Formula	Space group	Method	Result	experiment
chalcopyrite copper aluminium diselenide	-	DFT-HSE06	computed direct band gap 2.28 eV	band gap 2.7 eV
Bi₄SnTe₇	P-3m1, #164	DFT-HSE06	computed direct band gap 0.81 eV; computed band gap including spin-orbit coupling 0.00 eV	-
beta-sodium metagallate	-	DFT-HSE06	computed direct band gap 4.64 eV; computed band gap including spin-orbit coupling 4.63 eV	-
InAl3Te4	P63mc	HSEsol	computed direct band gap 2.08 eV; computed band gap including spin-orbit coupling 1.26 eV; density ρ 4.57 g/cm3; energy above the convex hull of competing phases 17 meV atom⁻¹	-
orthorhombic bismuth orthoniobate	-	DFT-HSE06	computed direct band gap 4.53 eV; density ρ 7.24 g/cm3; energy above the convex hull of competing phases -37 meV atom⁻¹	BiNbO4 (P-1): band gap 3.36 eV (powder, diffuse reflectance); BiNbO4 (phase not stated): density 7.297 g/cm³ (from XRD lattice parameters)
ZnGaPS	Pmm2, #25	DFT-HSE06	computed direct band gap 1.80 eV; density ρ 4.04 g/cm3; energy above the convex hull of competing phases 94 meV atom⁻¹	-
Sr₆Nb₂O₁₁	P1, #1	DFT-HSE06	computed direct band gap 5.14 eV	-
Ca₂GeO₄ (dicalcium germanate)	Pnma, #62	DFT-HSE06	computed direct band gap 5.56 eV; computed band gap including spin-orbit coupling 5.46 eV	-
BiCd₂O₂(AsO₄)	Cmc2₁, #36	DFT-HSE06	computed direct band gap 3.75 eV	-
Fe₃Se₄S₂	Pm, #6	DFT-HSE06	computed direct band gap 1.53 eV	-
Tl₃BS₃	P2₁/m, #11	DFT-HSE06	computed direct band gap 1.83 eV	-
LiGdS₂	R-3m, #166	DFT-HSE06	computed direct band gap 2.83 eV	-
BaAgP	P6₃/mmc, #194	DFT-HSE06	computed direct band gap 1.18 eV	-
Ba₃Si₂As₄	C2/c, #15	r2SCAN+rVV10	computed direct band gap 1.07 eV	-
RbCu5S3	Pmma	DFT-HSE06	computed direct band gap 1.17 eV	-
K2CuF4	Cmce	r2SCAN+U	computed direct band gap 3.01 eV	-
beta-trilithium arsenate	-	DFT-HSE06	computed direct band gap 6.67 eV; density ρ 3.18 g/cm3; energy above the convex hull of competing phases -143 meV atom⁻¹	density 3.07 g/cm³ (orthorhombic, 288 K)
Mg₂CdO₃	P-3m1, #164	DFT-HSE06	computed direct band gap 3.81 eV	-
NiMnO₂(OH)	Cmc2₁, #36	DFT-HSE06	computed direct band gap 3.80 eV	-
Ba₂YInTe₅	Cmc2₁, #36	DFT-HSE06	computed direct band gap 1.45 eV	band gap 1.36 eV (powder, diffuse reflectance)
27R-carborundum	-	DFT-HSE06	computed direct band gap 4.20 eV; density ρ 3.24 g/cm3; energy above the convex hull of competing phases -276 meV atom⁻¹	density 3.21 g/cm³ (27R); SiC (cubic, F-43m): smallest direct gap 6.0 eV (300 K)
LiAlAs₂O₇	C2, #5	DFT-HSE06	computed direct band gap 5.70 eV	-
Ti₂SnO₆	P4₂/mnm, #136	DFT-HSE06	computed direct band gap 3.28 eV	-
CaSnO₃ (calcium tin oxide)	Pnma, #62	DFT-HSE06	computed direct band gap 4.33 eV; density ρ 5.57 g/cm3; energy above the convex hull of competing phases -9 meV atom⁻¹	density 5.572 g/cm³ (perovskite type, X-ray cell volume)
Bi₂MgNb₂O₉	I4/mmm, #139	DFT-HSE06	computed direct band gap 3.56 eV; computed band gap including spin-orbit coupling 2.87 eV	-
orthorhombic antiperovskite Sr₃SiO	-	DFT-HSE06	computed direct band gap 0.76 eV	optical gap 0.84 eV (from a Tauc plot for a direct gap, at room temperature, by diffuse reflectance, on a pressed powder)
InAlSe₃	P6₁, #169	DFT-HSE06	computed direct band gap 2.72 eV; computed band gap including spin-orbit coupling 2.58 eV	-
AgCu2SbS4	I-42m	DFT-HSE06	computed direct band gap 0.53 eV	-
Sr₆ScGa(BO₃)₆	R-3, #148	r2SCANh	computed direct band gap 6.44 eV; density ρ 4.36 g/cm3; energy above the convex hull of competing phases -11 meV atom⁻¹	-
ilmenite-type ZnMnO₃	-	DFT-HSE06	computed direct band gap 3.42 eV	-
RhPBr₂	C2/m, #12	HSE06+D3	computed direct band gap 0.97 eV; density ρ 5.43 g/cm3; energy above the convex hull of competing phases 275 meV atom⁻¹	-
SrGa₂Te₄	I-4, #82	DFT-HSE06	computed direct band gap 2.59 eV; computed band gap including spin-orbit coupling 2.16 eV; density ρ 4.96 g/cm3; energy above the convex hull of competing phases 53 meV atom⁻¹	SrGa2Te4 (I4/mcm): band gap 0.93 eV (powder, 295 K, diffuse reflectance)